Q: What does HISS give for IrGe (space group P63/mmc)?
A: The calculated Eg is 0.00 eV.
In the lab, IrGe (Pnma) shows a band gap of 0 eV (a metal, no gap).

Task: estimate the mBEEF result for Rb2HfBr6 (space group Fm-3m).
Answer: formation energy per atom -1.92 eV/atom

Task: estimate the PBEsol+U result for LaNi4Ag (space group F-43m).
Answer: cell volume per atom 14.3 A^3/atom

Task: estimate the hybrid DFT (HSE06) result for Cd₂MnI₂Cl₄ (space group C2/m).
Answer: largest local magnetic moment (spin contribution) 4.564 Bohr magnetons

Q: What does PET-OMAD-S (machine-learned potential) give for NbAs (space group I4₁md)?
A: The cell volume per atom is 17.2 A^3/atom.
Experimentally, it has a volume of 17.39 Å³/atom (diffraction).

Task: estimate the DFT (r2SCAN) result for CaNi3Al2 (space group P6/mmm).
Answer: a 5.249 Å, c-axis lattice parameter 3.743 Å, D_calc 5.022 g/cm^3 and average nearest-neighbour interatomic distance 2.512 Å

Task: estimate the PET-OMAD-S (machine-learned potential) result for D022 Pd₃In.
Answer: formation energy per atom -0.47 eV/atom

Q: What does DFT (r2SCAN) give for PbTiO₃ (space group P2₁/m) (ε_biax = -1.5% in the (100) plane)?
A: The calculated Eg is 3.32 eV.

Task: estimate the DFT-LDA result for Sn3S4Se2 (space group P3m1).
Answer: reciprocal of the direction-averaged inverse hole effective mass 1.190 m_0

Q: What does PET-MAD-S 1.6 (machine-learned potential) give for V₄SnB₂Se (space group P-6m2) (remark: without LO-TO splitting)?
A: The ω_max(Γ) is 655 cm⁻¹.

Task: estimate the MACE-MPA-0+D3(BJ) (machine-learned potential) result for MgHg₃SeTe₃ (space group Cm).
Answer: Debye temperature from elastic constants 139.3 K

Task: estimate the DFT-LDA result for AlGa₃P₂Sb₂ (space group C2).
Answer: calculated minimum direct band gap 0.883 eV

Q: What does DFT (r2SCAN) give for ScAlN₂ (space group I4₁/amd) (at p = 12 GPa) (remark: without LO-TO splitting)?
A: The ω_max(Γ) is 689 cm⁻¹.

Q: What does DFT (PBEsol) give for TaMoN₂ (space group Cmc2₁)?
A: The formation energy per atom is -0.95 eV/atom.

Task: estimate the DFT (PBEsol) result for MgZn5O6 (space group P31m) (remark: doubtful).
Answer: low-frequency dielectric constant 9.2

Task: estimate the hybrid DFT (HSE06) result for AgSbO₃ (space group C2/m).
Answer: cell volume per atom 14.3 A^3/atom
When AgSbO3 (Fd-3m) is measured, the volume is 13.44 Å³/atom (298 K, diffraction).

Q: What does MACE-MPA-0 (machine-learned potential) give for LuSc2Co3C6 (space group C2)?
A: The B0 is 183 GPa.

Task: estimate the DFT-LDA result for Ag₂HgSiS₂Te₂ (space group Fmm2).
Answer: calculated Eg 0.00 eV

Q: What does DFT (PBEsol) give for BeInAlSe3S (space group P1)?
A: The low-frequency dielectric constant is 9.8.

Task: estimate the PET-OMat-S (machine-learned potential) result for TiWIr₆ (space group P4/mmm).
Answer: C44 255.6 GPa, ν (Hill average) 0.235, longitudinal wave speed cL in a polycrystal 5.539 km/s, polycrystalline shear wave velocity 3.262 km/s and Debye temperature from elastic constants 440.0 K

Task: estimate the DD-r2SCANH result for SiBr2Cl (space group C2/m) (at 2 GPa).
Answer: calculated Eg 6.81 eV

Q: What does LAK give for MgNi₂Al (space group P6₃/mmc)?
A: The cell volume per atom is 14.2 A^3/atom.

Task: estimate the SevenNet-0 (machine-learned potential) result for ZrZnPb2 (space group P4/mmm) (at 1.5 GPa).
Answer: cell volume per atom 23.4 A^3/atom

Task: estimate the rVV10 result for ThOHCl (space group R-3m).
Answer: reciprocal of the direction-averaged inverse hole effective mass 0.892 m_0, GH 30.84 GPa, isotropic Young's modulus in the Voigt–Reuss–Hill (VRH) scheme 76.92 GPa, C11 173.3 GPa and C12 47.23 GPa